Calculated properties

Within r2SCAN meta-GGA, NaAlP2S6 in Fdd2 is found to have a vertical energy gap from the conduction band edge to the next band up of 0.91 eV, a minimum splitting between the top two valence bands near the VBM of 0.00 eV, a minimum eigenvalue of the hole effective-mass tensor of 2.31 m_e, a highest hole effective mass in any crystal direction of 6.11 m_e, a splitting between the spin-up and spin-down valence band maxima of 0.00 eV and a VB1–VB2 splitting at the VBM of 0.21 eV.

Within r2SCAN meta-GGA, Cu2WO4 in P-1 is found to have a bulk modulus K of 61 GPa.

Measurements on CaSnO3 (Pnma) find a volume of 12.42 Å³/atom (diffraction). CaSnO3 in Pnma was studied in r2SCAN+rVV10, where its cell volume per atom equals 12.3 A^3/atom.

ZnGaAsS in Pmm2 was studied in HSE06+D3, where its calculated min. direct gap equals 1.23 eV, its bandgap calculated with spin–orbit coupling (SOC) equals 1.18 eV, its crystal density equals 4.83 g cm⁻³ and its energy relative to competing phases equals 118 meV per atom.

Within r2SCAN meta-GGA, Fe3Se4S2 in Pm is found to have a crystal density of 6.52 g cm⁻³, an energy relative to competing phases of 47 meV per atom and a cohesive energy per atom of 3.68 eV atom⁻¹.

Within RPBE, the full-Heusler Co2FeSi (110) surface (remark: on (110), next to Co and Fe) is found to have a RPBE energy of H2 fragments coadsorbed on neighboring sites of -1.19 eV.

Within r2SCAN meta-GGA, Hf36CSe18 in P3m1 (non-spin-polarized) is found to have a formation energy of -0.92 eV atom⁻¹.

Within the study of a defect (r2SCAN, against HSE06's band edges), interstitial S in y-Y2Si2O7 is found to have a defect formation energy (DFE) with E_F at the center of the band gap, under defect-favoring growth conditions of 3.33 eV and an interstitial formation energy at mid-gap (elemental reference) of 3.33 eV.

CaPtCd in Pnma was studied in r2SCAN+rVV10, where its bulk modulus K equals 81 GPa.

Within r2SCAN+rVV10, Sr2NbMoO6 in C2/m (non-spin-polarized) is found to have a formation energy of -2.92 eV atom⁻¹.

CsGd2CuS4 in Cmcm was studied in r2SCAN meta-GGA, where its elongation of the equilibrium morphology equals 1.05, its Wulff shape flatness equals 1.06, its percentage of total facet area from the dominant form in the equilibrium morphology equals 62 %, its weighted surface energy γ̄ (Wulff shape) equals 0.46 J/m^2, its formation energy ΔE_f for a 5 nm crystallite equals -1.778 eV atom⁻¹ and its sphericity (Wulff construction) equals 0.84.

the NiAs-type TiAs (10-11) surface was studied in DFT (PBEsol), where its workfunction equals 3.29 eV.

Within r2SCAN+rVV10, Y3PTe3 in P21/m is found to have a cell volume per atom of 30.5 A^3/atom.

Within HSE06, as a correction to r2SCAN+rVV10, the ZnBeGe2N4 (100) surface in Pc (remark: from the mean of two faces 0.6 eV apart) is found to have an ionization energy of the lowest-energy surface (HSE06) of 6.74 eV and a HSE06 electron affinity of 2.72 eV.

the Sr3Al2P4 (201) surface in C2/c was studied in r2SCAN+rVV10, where its surface energy γ equals 0.85 J/m^2.

Within r2SCAN meta-GGA, K2Na5 in C2/c is found to have a calculated energy band gap of 0.00 eV.